{"compound": "Y4Si2N", "space_group": "I4/mmm, tetragonal", "method": "HSE06 hybrid DFT", "calculated band-gap energy [eV]": 0.00}
{"compound": "TiNiCu", "space_group": "I4mm, tetragonal", "method": "AM05+SOC", "calculated band-gap energy [eV]": 0.00}
{"compound": "Ti2Sn3S7Se3", "space_group": "P3m1, trigonal", "system": "-1.5% uniaxial strain parallel to [11-20]", "method": "HSE06+D3(BJ)", "calculated band-gap energy [eV]": 0.55}
{"compound": "BaPt4Zn", "space_group": "F-43m, cubic", "method": "HSE12s+SOC", "calculated band-gap energy [eV]": 0.00}
{"compound": "wurtzite MgTe", "space_group": "P63mc", "system": "-1.5% biaxial strain in the (0001) plane", "method": "HSE06 hybrid DFT", "calculated band-gap energy [eV]": 3.32, "experiment": "unstrained MgTe (β, wurtzite, P63mc): band gap = 3.49 eV (direct)"}
{"compound": "CaSc2O4", "space_group": "P2_1/m, monoclinic", "method": "DFT-LDA", "calculated band-gap energy [eV]": 3.75}
{"compound": "Sc2InAl2GaN6", "space_group": "Pm, monoclinic", "method": "DD-RSH-CAM", "calculated band-gap energy [eV]": 3.31}
{"compound": "AlB4N5", "space_group": "I-4m2, tetragonal", "system": "P = 5 GPa", "method": "r²SCAN50", "calculated band-gap energy [eV]": 7.65}
{"compound": "Ga3Al5P8", "space_group": "R3m", "method": "r²SCAN+rVV10", "calculated band-gap energy [eV]": 1.80}
{"compound": "InTe", "space_group": "P-1, triclinic", "method": "rMGGAC", "calculated band-gap energy [eV]": 0.72, "experiment": "InTe (tetragonal TlSe-type, I4/mcm): band gap = 0.4 eV (77 K, scanning tunnelling spectroscopy)"}
{"compound": "HfWRuC", "space_group": "P-6m2, hexagonal", "method": "HSE06 hybrid DFT", "calculated band-gap energy [eV]": 0.00}
{"compound": "rhombohedral perovskite KNbO3", "method": "LDA (VWN)", "calculated band-gap energy [eV]": 2.10}
{"compound": "MgSiAs2", "space_group": "Cm, monoclinic", "method": "BEEF-vdW", "calculated band-gap energy [eV]": 0.15, "experiment": "MgSiAs2 (I-42d): band gap = 1.83 eV"}
{"compound": "HfSSe", "space_group": "P3m1, trigonal", "system": "cell parameters taken from MoSSe", "method": "HSE06+D3(BJ)", "calculated band-gap energy [eV]": 0.00}
{"compound": "Cd5Cu", "space_group": "P-3m1, trigonal", "method": "GGA-PBEsol", "calculated band-gap energy [eV]": 0.00}
{"compound": "KInCl3", "space_group": "R3", "method": "HSE06 hybrid DFT", "calculated band-gap energy [eV]": 3.03}
{"compound": "zinc-blende CdSe", "method": "WC", "calculated band-gap energy [eV]": 0.39, "experiment": "band gap = 1.7 eV (sphalerite, 300 K, direct)"}
{"compound": "Ga2Al2PAs3", "space_group": "Fmm2", "system": "-1.5% biaxial strain in the (001) plane", "method": "r2SCAN meta-GGA", "calculated band-gap energy [eV]": 1.56}
{"compound": "Pb2Ga2O5", "space_group": "Ima2", "method": "HSE06 hybrid DFT", "calculated band-gap energy [eV]": 2.07}
{"compound": "LaNiSb2", "space_group": "P4/nmm, tetragonal", "system": "+1% equibiaxial strain in (110), other strain components zero", "method": "r2SCAN meta-GGA", "calculated band-gap energy [eV]": 0.00}
{"compound": "YAlH6", "space_group": "R-3m, rhombohedral", "method": "HSE06 hybrid DFT", "remark": "doubtful", "calculated band-gap energy [eV]": 0.33}
{"compound": "ordered Cs0.6Li0.4Cl", "space_group": "Imm2, orthorhombic", "method": "HSE06 hybrid DFT", "calculated band-gap energy [eV]": 6.42}
{"compound": "Ga5AlN4As2", "space_group": "P3m1, trigonal", "method": "HSE12+SOC", "calculated band-gap energy [eV]": 0.00}
{"compound": "SrBiBS4", "space_group": "C2/m, monoclinic", "system": "+1.2% equibiaxial strain in (100)", "method": "HSE06 hybrid DFT", "calculated band-gap energy [eV]": 2.63}
{"compound": "Sn3S5Te", "space_group": "P31m", "method": "rev-vdW-DF2", "calculated band-gap energy [eV]": 0.65}
{"compound": "Ga4SnSb2Te", "space_group": "I-42m", "system": "at 2 GPa", "method": "MS0", "calculated band-gap energy [eV]": 0.31}
{"compound": "CdO", "space_group": "Fm-3m", "system": "+1.6% biaxial strain in the (001) plane, other dimensions held", "method": "HISS", "remark": "doubtful", "calculated band-gap energy [eV]": 1.72, "experiment": "unstrained CdO (Fm-3m): optical gap = 2.1 eV (mostly optical values, may exceed electronic gap)"}
{"compound": "InGa2AlO6", "space_group": "R-3, rhombohedral", "method": "HSE06 hybrid DFT", "calculated band-gap energy [eV]": 4.44}
{"compound": "GeSi5C6", "space_group": "P31m", "method": "GW (G0W0@r²SCAN)", "calculated band-gap energy [eV]": 3.22}
{"compound": "LuSH", "space_group": "P-6m2, hexagonal", "method": "TM", "calculated band-gap energy [eV]": 1.59}
{"compound": "HfZrTiS6", "space_group": "P3m1", "system": "-1.5% uniaxial strain along [11-20]", "method": "HSE06+D3(BJ)", "calculated band-gap energy [eV]": 0.87}
{"compound": "Al4CO4", "space_group": "Cmc2_1, orthorhombic", "system": "-0.5% equibiaxial strain in (001)", "method": "r²SCAN+D3(BJ)-ATM", "calculated band-gap energy [eV]": 4.36}